cubic ZnIn2S4 by HSE06 with spin-orbit coupling -> calculated electronic band gap 2.6 eV [lab value: band gap 2.4 eV (spinel, 80 K, photoluminescence and resonant Raman)]
Gd2Al7 (Imma, orthorhombic) by r2SCAN meta-GGA -> cell volume per atom 19 Å3/atom
CsBiCoO4 (P21, monoclinic) by a learned potential, on a structure that the potential relaxed and DFT didn't -> equilibrium volume V0 from ML force field relaxation only (no DFT relaxation) 17.48 Å3/atom, MLIP formation energy (MLIP-relaxed structure, no DFT relaxation) -1.189 eV atom⁻¹, MLIP energy above competing phases (MLIP-relaxed structure, no DFT relaxation) 160 meV atom⁻¹
RbCoO2 (Cmcm, orthorhombic) by r²SCAN+rVV10 -> decomposition energy ΔEd (compound minus competing phases) 36 meV atom⁻¹
RbLi2Bi (Fm-3m, cubic) by r²SCAN+rVV10 -> net magnetization 0.0 μB/atom
Nb2OsSb7 (I4/mmm) by r2SCAN meta-GGA -> mass per unit volume 8.91 g cm⁻³, decomposition energy ΔEd (compound minus competing phases) 146 meV atom⁻¹, cohesive energy (E_coh) 3.95 eV atom⁻¹, total density of states (TDOS) at EF 0.53 per eV per atom
LuMn2B2 (I4/mmm, tetragonal) by r2SCAN meta-GGA -> cell volume per atom 12 Å3/atom
FeVO4 (Cc, monoclinic) by r²SCAN+U -> cell volume per atom 22 Å3/atom [lab value: FeVO4 (Cmcm): volume 11.86 Å³/atom (diffraction)]
CsCr3OS4 (C2/m, monoclinic) by r2SCAN meta-GGA -> cell volume per atom 21 Å3/atom
Sr2P2Se6 (P21/c) by HSE06 hybrid DFT -> calculated electronic band gap 3.2 eV
Li2SiF6 (P-31m, trigonal) by HSE06 hybrid DFT -> cell volume per atom 9 Å3/atom
MnThBr6 (R3) by r²SCAN+U+rVV10 -> mass per unit volume 4.81 g cm⁻³, decomposition energy ΔEd (compound minus competing phases) 43 meV atom⁻¹
KMn2CuAs2 (I41md, tetragonal), transition: Néel by r²SCAN fit to orders, Monte Carlo -> Néel temperature from energy mapping 519 K
Mg3CrN4 (I-42m) by HSE06 hybrid DFT -> calculated smallest valence-to-conduction band separation at the same k-point 3.20 eV
LiBaI2Br (Cmcm, orthorhombic) by r2SCAN meta-GGA -> mass per unit volume 4.56 g cm⁻³, decomposition energy ΔEd (compound minus competing phases) 41 meV atom⁻¹, cohesive energy (E_coh) 3.42 eV atom⁻¹
La2GeCl2 (P-3m1) by DFT (PBE) -> net magnetization 0.0 μB/atom
YAlB2O6 (C2/c, monoclinic) by r2SCAN meta-GGA -> mass per unit volume 4.50 g cm⁻³, decomposition energy ΔEd (compound minus competing phases) 49 meV atom⁻¹, cohesive energy (E_coh) 6.84 eV atom⁻¹
K2LiRhCl6 (Fm-3m, cubic) by r²SCAN+rVV10 -> cell volume per atom 23 Å3/atom
Ca2NiCoN2 (P42/mnm) by r2SCAN meta-GGA -> net magnetization 0.2 μB/atom
Ba2MgF6 (I4/mmm, tetragonal) by r2SCAN meta-GGA -> mass per unit volume 5.14 g cm⁻³, decomposition energy ΔEd (compound minus competing phases) 6 meV atom⁻¹, cohesive energy (E_coh) 5.30 eV atom⁻¹
Na2ZnSiTe4 (Pc, monoclinic) by HSEsol -> calculated smallest valence-to-conduction band separation at the same k-point 2.66 eV, calculated band-gap energy (incl. SOC) 2.30 eV, mass per unit volume 4.18 g cm⁻³, decomposition energy ΔEd (compound minus competing phases) 48 meV atom⁻¹
Cu2ThSe4 (Cccm, orthorhombic) by r²SCAN+rVV10 -> net magnetization 0.0 μB/atom
BaAgS2 (C2/m, monoclinic) by HSE06 hybrid DFT -> cell volume per atom 26 Å3/atom
PBr4Cl (P-43m, cubic) by r²SCAN+D4 -> formation enthalpy -0.4 eV atom⁻¹